DFT (r2SCAN) predicts that RuPt3 (space group P4/mmm) has a unit-cell edge length a of 2.748 Å, a unit cell dimension c of 7.857 Å, a D_calc of 19.21 g/cm³ and a mean distance to the closest neighbouring atom of 2.707 Å. r²SCAN+D3(BJ) predicts that ZnN6 (space group P21/c) (under biaxial strain of +1% in the (001) plane) has a unit-cell edge length a of 3.475 Å, a lattice constant b of 16.25 Å, a unit cell dimension c of 7.256 Å, a D_calc of 2.608 g/cm³, a mean distance to the closest neighbouring atom of 1.279 Å and a min. Zn–1NN distance of 1.982 Å. Experiment gives ZnN6 (P21/c) a = 3.459, b = 16.261 Å (experimental cell quoted from ICSD 430428, on the paper's own axes). DFT (r2SCAN) gives CrIr (space group Pmma) a unit-cell edge length a of 4.182 Å, a lattice constant b of 2.671 Å, a unit cell dimension c of 4.588 Å, a D_calc of 15.83 g/cm³ and a mean distance to the closest neighbouring atom of 2.566 Å. hybrid DFT (HSE06) gives ScIn2AlN4 (space group Cmmm) (at p = 1.5 GPa) a unit-cell edge length a of 6.317 Å, a lattice constant b of 8.914 Å, a unit cell dimension c of 3.174 Å, a D_calc of 6.646 g/cm³, a mean distance to the closest neighbouring atom of 2.179 Å and a min. N–1NN distance of 2.097 Å.